First-principles data

Compound & Symmetry & Case & observed & Theory & Remark & Result \\
\hline
TiHg & P4/mmm & - & - & r2SCAN & - & net spin moment 0.00 μB per atom \\
hexagonal V$_2$Mo$_5$N$_8$ & P6$_3$/mcm & spin polarisation off & - & r2SCAN & - & E$_{form}$ -0.76 eV atom⁻¹ \\
monoclinic NiCoMoS$_4$ & C2 & - & - & r²SCAN+rVV10 & - & largest local moment 2.02 μB; saturation magnetisation μ_0M_s 0.07 T; absolute value of the spin polarization at E$_F$ 29 %; energy by which FM order is favored over the best competing order 5 meV per magnetic atom \\
tetragonal Sr$_2$CaSbN & P4/mmm & - & - & HSE06 with spin-orbit coupling & - & minimum direct gap minus fundamental gap from HSE06 with spin-orbit coupling 0.00 eV; spin–orbit lowering of the HSE06 gap E$_g$ 0.12 eV \\
Ti4Ni4Si7 & I4/mmm & - & - & r2SCAN & - & calculated electronic band gap 0.00 eV \\
half-Heusler ZrNiGe & - & - & - & r2SCAN & - & ρ 7.36 g/cm³; energy relative to the most stable decomposition products -96 meV atom⁻¹; energy of cohesion 5.60 eV atom⁻¹ \\
cubic ScNb$_2$Pd & F$\bar{4}$3m & - & - & r2SCAN & - & ρ 7.96 g/cm³; energy relative to the most stable decomposition products 349 meV atom⁻¹; energy of cohesion 5.35 eV atom⁻¹; DOS at E$_F$ 0.96 per eV per atom \\
monoclinic SrCoMnN$_2$ & C2 & - & - & r2SCAN & - & ρ 5.52 g/cm³; energy relative to the most stable decomposition products 119 meV atom⁻¹; energy of cohesion 4.42 eV atom⁻¹ \\
orthorhombic Zr$_5$O$_3$ & Imm2 & - & - & r2SCAN & - & ρ 6.85 g/cm³; energy relative to the most stable decomposition products 27 meV atom⁻¹; energy of cohesion 6.81 eV atom⁻¹; DOS at E$_F$ 0.14 per eV per atom \\
orthorhombic Ba$_2$ZnP$_2$ & Ibam & - & - & r2SCAN & - & energy to release solid Zn 0.59 eV per Zn atom; relative mass loss Δm/m$_0$ for the first Zn removal step 16.3 % \\
tetragonal CsAu & I4$_1$/acd & - & CsAu (Pm-3m): volume 38.60 Å³/atom (293 K, diffraction) & r2SCAN & - & volume per atom 38.2 Å3/atom \\
tetragonal Mn$_2$As & P4/nmm & - & - & r2SCAN & - & calculated electronic band gap 0.00 eV \\
rhombohedral Fe$_7$CoAlSn & R3m & - & - & r2SCAN & - & net spin moment 1.94 μB per atom \\
Mn2FeO3 & Ibam & (110) surface & - & r2SCAN & - & surface formation energy 0.80 J/m2 \\
Cu2V2O7 & Fdd2 & - & - & r²SCAN+U & - & E$_{form}$ -1.79 eV atom⁻¹ \\
NiPd2O5 & P-1 & - & - & r²SCAN+U+rVV10 & - & E$_{form}$ -0.71 eV atom⁻¹ \\
BaY2TiO6 & P42/n & - & - & r2SCAN & - & net spin moment 0.00 μB per atom \\
trigonal Li$_3$IrH$_6$ & P$\bar{3}$1m & - & - & r2SCAN & - & net spin moment 0.00 μB per atom \\
hexagonal Zr$_2$TiBe$_3$Si$_3$ & P$\bar{6}$2m & - & - & r2SCAN & - & ρ 4.51 g/cm³; energy relative to the most stable decomposition products 39 meV atom⁻¹; energy of cohesion 5.29 eV atom⁻¹; DOS at E$_F$ 0.14 per eV per atom \\
monoclinic CrPt & C2/m & - & - & r2SCAN & - & E$_{form}$ -0.25 eV atom⁻¹ \\
cubic perovskite BaMoO$_3$ & - & double counting: fixed, bands: r2scan, kelvin: 600 & - & r²SCAN+DMFT at 600 K with a fixed double counting, paramagnetic & - & band gap of the paramagnetic state from DMFT 0.0 eV; largest long-lived local moment along one axis in paramagnetic DMFT 0.58 μB; largest instantaneous local magnetic moment along one axis from DMFT 1.81 μB \\
tetragonal Lu$_3$FeCo$_2$C$_3$ & P$\bar{4}$m2 & - & - & r2SCAN & - & E$_{form}$ -0.36 eV atom⁻¹ \\
orthorhombic DyAl$_2$PBr$_6$ & Cmcm & - & - & r²SCAN+rVV10 & 4f moments left out & net spin moment 0.00 μB per atom \\
AgTiO2 & P63/mmc & - & - & r²SCAN+U & - & net spin moment 0.00 μB per atom \\